Simulation summary

NaCl-type samarium monosulfide, 4f in valence / PBE0 / calculated minimum direct band gap: 0.86 eV [experimental value: smallest direct gap 0.4 eV (black (divalent) phase, single crystal, 295 K, reflectivity with Kramers-Kronig transformation)]
thallium arsenic selenide (space group R3m) / B3LYP (remark: it relaxed far from the starting structure) / calculated minimum direct band gap: 2.55 eV [experimental value: band gap 1.3 eV]
vacancy-ordered double perovskite cesium tellurium bromide, geometry: r2SCAN-rVV10 / evGW0 / calculated minimum direct band gap: 3.87 eV
SrMgSnSe4 (space group Fdd2) / MS2 / calculated minimum direct band gap: 2.28 eV
double perovskite tricalcium tungstate / B3LYP / calculated minimum direct band gap: 5.20 eV
weissbergite (thallium antimony sulfide) / DFT-HSE06 / calculated minimum direct band gap: 2.24 eV [experimental value: smallest direct gap 1.69 eV (300 K, reflectivity)]
RbCaF3 (space group Pm-3m) / r2SCANh / calculated minimum direct band gap: 8.58 eV [experimental value: band gap 10.9 eV]
spinel zinc gallate, based on the r2SCAN crystal structure / LC-ωPBE / calculated minimum direct band gap: 10.09 eV
InPS4 (space group I-4), based on the r2SCAN crystal structure / DD-r2SCANH with spin-orbit coupling / calculated minimum direct band gap: 4.22 eV [experimental value: band gap 3.44 eV]
cubic thallium manganese chloride / optB88-vdW / calculated minimum direct band gap: 2.40 eV
KAg2PS4 (space group I-42m) / r2SCANh / calculated minimum direct band gap: 2.76 eV
Na3MoO4Cl (space group P4/nmm), based on the r2SCAN crystal structure / G0W0@HSE06 / calculated minimum direct band gap: 7.87 eV
KSb (space group P21/c), on the r2SCAN+rVV10 structure / an optimally tuned hybrid with spin-orbit coupling / calculated minimum direct band gap: 1.44 eV [experimental value: band gap 0.9 eV]
BaLa2In2Se7 (space group Pbam), geometry: r2SCAN-rVV10 / HSE06 with spin-orbit coupling / calculated minimum direct band gap: 1.47 eV
α-vanadium pentoxide (space group Pmmn), geometry: r2SCAN-rVV10 / PBE0 / calculated minimum direct band gap: 4.40 eV [experimental value: smallest direct gap 2.3 eV (powder, diffuse reflectance)]
HgCr2S4 (space group Fd-3m) / r2SCAN0 / calculated minimum direct band gap: 2.11 eV [experimental value: optical gap 1.4 eV (spinel, 298 K)]